Simulation summary

PET-OMAD-S (machine-learned potential) predicts that Cd2Zn2S3Se in P3m1 (-3% biaxial strain in the (0001) plane) (remark: without LO-TO splitting) has an ω_max(Γ) of 342 cm^-1.

GLLB-SC gives SnGeSeTe in Pm a computed lowest direct bandgap of 0.941 eV.

PBE+D3(BJ) predicts that TaMoS2Se2 in P3m1 has a mean atomic volume of 19.2 Å³ per atom.

Experiment gives TaC (Fm-3m) a formation enthalpy of -144.1 kJ/mol, or -0.7467 eV/atom (compiled thermochemical value). DFT (r2SCAN) gives rock-salt TaC in Fm-3m an E_form of -0.73 eV atom⁻¹.

DFT (PBEsol) predicts that ZrSiC2 in R3m has an electron effective mass m* of 0.49 m_e.

DFT (PBEsol) gives Cu3TeS3Cl in R3m ((0001)-plane biaxial strain: +2%) (remark: doubtful) an average high-frequency dielectric constant of 11.09 and a direction-averaged n(0) of 3.329.

When unstrained WO3 (P21/c) is measured, the density is 7.16 g/cm³. DFT (PBE) predicts that WO3 in Cmcm (-3% strain applied along the [100] axis) has a lattice parameter a of 5.353 Å, a cell parameter along the b axis of 5.633 Å, a unit cell dimension c of 7.526 Å, a mass density of 6.785 g/cm³, a distance from O to its farthest first-shell neighbor of 1.907 Å and an avg. transverse strain εT of 0.934 %.

DFT (PBEsol) gives a 2D sheet of GeTe an ionisation energy of 4.07 eV.

HSE06@PBE predicts that Mg3Bi2S2Cl8 in C2/m has a computed bandgap energy of 3.00 eV.

DFT (PBEsol) predicts that ZrSe2 in P21/c has a bulk modulus K of 50 GPa.

MS2 predicts that HfTiI8 in P2 (remark: doubtful: it includes the strain energy of another functional's geometry) has an E_form of -0.96 eV atom⁻¹.

PBE+U predicts that FeVSbO6 in P42nm has a mean atomic volume of 11.1 Å³ per atom.

DFT (PBE) predicts that wurtzite CdS in P63mc (+2% biaxial strain in the (0001) plane, other dimensions held) has a strain-induced change in total energy of 7.495 meV per atom and an average in-plane normal stress (+ tensile, − compressive) of 2.275 GPa.

MACE-MPA-0 (machine-learned potential) gives a 2D sheet of IrO2 a mean 2D Young's modulus of 57.47 N/m.

DFT (PBEsol) predicts that γ-TaNO (+3% biaxial strain parallel to (001), zero out-of-plane strain) has a strain-induced change in total energy of 38.83 meV per atom and an average in-plane normal stress (+ tensile, − compressive) of 14.62 GPa.

DFT (PBEsol) gives FeCo2NiB2 in Cm ((010)-plane biaxial strain: -2%) an electronic DOS in a window of about ±0.2 eV centered on the Fermi energy of 0.972 states/eV per atom, a DOS spin polarization near EF of -43.62 %, a max. atomic spin moment ms of 1.755 μ_B, a strain-induced change in total energy of 9.273 meV per atom and an average in-plane normal stress (+ tensile, − compressive) of -9.231 GPa.

DFT (r2SCAN) predicts that WTi3Si4 in Pmm2 (-1.5% uniaxial strain along [001], other dimensions held) (remark: doubtful: the average over energy may be far from the value at the Fermi level itself, and can even change the other way) has an electronic DOS in a window of about ±0.2 eV centered on the Fermi energy of 0.422 states/eV per atom.

PBE0@PBE gives ZrSi2N4 in P21/m a computed lowest direct bandgap of 4.005 eV.

Measurements on PtBi2 (Pa-3) find a volume of 25.08 Å³/atom (diffraction). SevenNet-l3i5 (machine-learned potential) predicts that PtBi2 in P-3m1 (P-3m1 starting geometry) has a mean atomic volume of 27.8 Å³ per atom.

Measurements on BP (F-43m) find a bulk modulus of 173 GPa. DFT (LDA) predicts that BP in P63/mmc has a bulk modulus K of 76 GPa.

PBE+D3(BJ) predicts that In4AlAs2Sb3 in Cm has a computed bandgap energy of 0.00 eV.

PBE+D3(BJ) predicts that Ga4Se3S in R3m ((0001)-plane biaxial strain: +1.6%) has a strain perpendicular to the (0001) plane of -1.018 %.

DFT (r2SCAN) gives WMoAl10 in P312 (external pressure of 4 GPa) an electronic DOS in a window of about ±0.4 eV centered on the Fermi energy of 0.170 states/eV per atom.

DFT (r2SCAN) predicts that SnGe3 in P-3m1 ((0001)-plane biaxial strain: +4.5%) has a strain-induced change in total energy of 42.85 meV per atom and an average in-plane normal stress (+ tensile, − compressive) of 5.422 GPa.